Calculated properties

As measured, NiSe (P63/mmc) has a volume of 15.55 Å³/atom (diffraction). We ran PET-OMat-S (machine-learned potential) on hexagonal nickel(II) selenide in P6_3/mmc and found that its atomic volume is 15 Å3/atom.